{"compound": "Al2SnSe", "space_group": "#122", "method": "r2SCAN", "shear modulus (Hill average) [GPa]": 28.19, "Young's modulus (Hill average) [GPa]": 71.73, "elastic constant C11 [GPa]": 75.98, "elastic constant C12 [GPa]": 43.06, "elastic constant C13 [GPa]": 38.51}
{"compound": "ordered Hg0.5Cd0.5S0.25Te0.75", "space_group": "#47", "method": "optB88-vdW", "remark": "doubtful: it includes the strain energy of another functional's geometry", "energy of formation [eV per atom]": -0.19}
{"compound": "C3H5N9", "space_group": "#2", "system": "at 1.5 GPa", "measured": "C3H5N9 (P-1) at ambient pressure: volume = 9.92 Å³/atom (150 K, diffraction)", "method": "HSE06+D3", "volume [Å³ per atom]": 9.0}
{"compound": "ordered Mo0.5W0.5B2", "space_group": "#160", "method": "PET-OMat-S (machine-learned potential)", "energy relative to the R-3m order with 14% unlike pairs [meV/atom]": -1.082}
{"compound": "Co2ScO6", "space_group": "#162", "system": "on the lattice of Co2BiO6", "method": "LDA", "net moment [μB per atom]": 0.33}
{"compound": "Sr4Cu4TeSSe4", "space_group": "P-1", "method": "PBEsol", "theoretical smallest direct gap [eV]": 0.856}
{"compound": "MoSiC2", "space_group": "P-4m2", "method": "SevenNet-0 (machine-learned potential)", "volume [Å³ per atom]": 11.6}
{"compound": "AsSb", "space_group": "P63/mmc", "method": "RPA@r2SCAN", "energy relative to the C2/m structure [meV/atom]": 173.4}
{"compound": "C19H15NO6S4", "space_group": "#2", "system": "at 0.5 GPa", "method": "MACE-MPA-0+D3(BJ) (machine-learned potential)", "remark": "without LO-TO splitting", "top optical phonon [cm⁻¹]": 3143}
{"compound": "KTaO3", "space_group": "#62", "system": "at 3 GPa", "measured": "KTaO3 (phase not stated): electron mass = 0.8 m_e (n-type, slightly oxygen-deficient, from transport, transport measurements)", "method": "HSE06", "mean electron mass [electron masses]": 0.88}
{"compound": "WIr5Al4", "space_group": "#123", "method": "PET-OMat-S (machine-learned potential)", "remark": "without LO-TO splitting", "top optical phonon [cm⁻¹]": 432}
{"compound": "Cs2CdSnTeSe3", "space_group": "#35", "method": "LDA", "remark": "doubtful: it includes the strain energy of another functional's geometry", "energy of formation [eV per atom]": -0.75}
{"compound": "CS2", "space_group": "P42/mnm", "method": "HSE03", "theoretical band gap [eV]": 3.83}
{"compound": "Ta4Nb7", "space_group": "#2", "system": "-1.5% biaxial strain in the (001) plane", "method": "PET-MAD-S 1.6 (machine-learned potential)", "energy relative to the unstrained cell [meV/atom]": 2.593, "mean in-plane stress, positive in tension [GPa]": -1.530}
{"compound": "CuCo5", "space_group": "#65", "system": "+1.5% biaxial strain in the (100) plane", "method": "LDA", "density of states within about 0.2 eV of the Fermi level [states/eV per atom]": 1.145, "spin polarisation near the Fermi level [%]": -70.05, "largest spin moment on one atom [μB]": 1.622}
{"compound": "ordered Ba0.5Sr0.5Tl2O2", "space_group": "#10", "method": "N12", "hole mass (harmonic mean over directions) [m_e]": 0.627}
{"compound": "LuNi2TaO6", "space_group": "R3", "method": "PBEsol", "energy of formation [eV per atom]": -2.17}
{"compound": "AuNi8CuSn2", "space_group": "P3m1", "method": "PET-OMat-S (machine-learned potential)", "remark": "without LO-TO splitting", "top optical phonon [cm⁻¹]": 230}
{"compound": "C12H14Cl2P2O8", "space_group": "P-1", "method": "r2SCAN+D3(BJ)", "density [g/cm³]": 1.730, "mean distance to the nearest neighbour [Å]": 1.212, "lattice constant a [Å]": 5.825, "lattice constant b [Å]": 7.002, "lattice constant c [Å]": 10.38, "mean distance from the P site to its 3 nearest neighbours [Å]": 1.717}
{"compound": "Sr3As2", "space_group": "Fdd2", "measured": "Sr3As2 (phase not stated): formation enthalpy = -147.3 kcal/mol (298 K)", "method": "PET-OMat-S (machine-learned potential)", "energy of formation [eV per atom]": -1.03}
{"compound": "C4N5S3", "space_group": "#2", "system": "at 6 GPa", "method": "r2SCAN+rVV10", "density of states within about 0.4 eV of the Fermi level [states/eV per atom]": 0.133}
{"compound": "gray As", "space_group": "R-3m", "system": "+4.5% uniaxial strain along [11-20]", "method": "LDA", "remark": "doubtful: the k-mesh, or the interpolation on it, may be too coarse", "density of states within about 0.2 eV of the Fermi level [states/eV per atom]": 0.106}
{"compound": "Y3ScO6", "space_group": "#148", "system": "at 16 GPa", "method": "HSE06", "theoretical band gap [eV]": 6.70}
{"compound": "Sn3HfO8", "space_group": "#21", "method": "HSE06", "remark": "doubtful: two programs disagree under PBEsol", "hole mass (harmonic mean over directions) [m_e]": 2.381}
{"compound": "Sc2MnCuSi4", "space_group": "#38", "method": "r2SCAN", "longest distance from Si to its first shell of neighbours [Å]": 3.057}
{"compound": "GeSiC3", "space_group": "#44", "system": "at 2.5 GPa", "method": "r2SCAN", "volume [Å³ per atom]": 9.8}
{"compound": "Ba2AgIn2O6", "space_group": "#12", "method": "WC", "volume [Å³ per atom]": 19.8}
{"compound": "Zn5CdSiO8", "space_group": "#71", "method": "PBEsol", "median energy of the optical transitions [eV]": 7.764}
{"compound": "C3H5NTe2", "space_group": "#2", "method": "rev-vdW-DF2", "remark": "doubtful: it includes the strain energy of another functional's geometry", "energy of formation [eV per atom]": 0.13}
{"compound": "ZnAs2F12", "space_group": "#2", "system": "at 3 GPa", "method": "r2SCAN+D3(BJ)", "mean electron mass [electron masses]": 0.73}
{"compound": "MnBiNO", "space_group": "P4/nmm", "system": "at 12 GPa", "method": "BLYP", "net moment [μB per atom]": 0.52}
{"compound": "MoCo3", "space_group": "P4/mmm", "method": "vdW-DF2", "theoretical band gap [eV]": 0.00}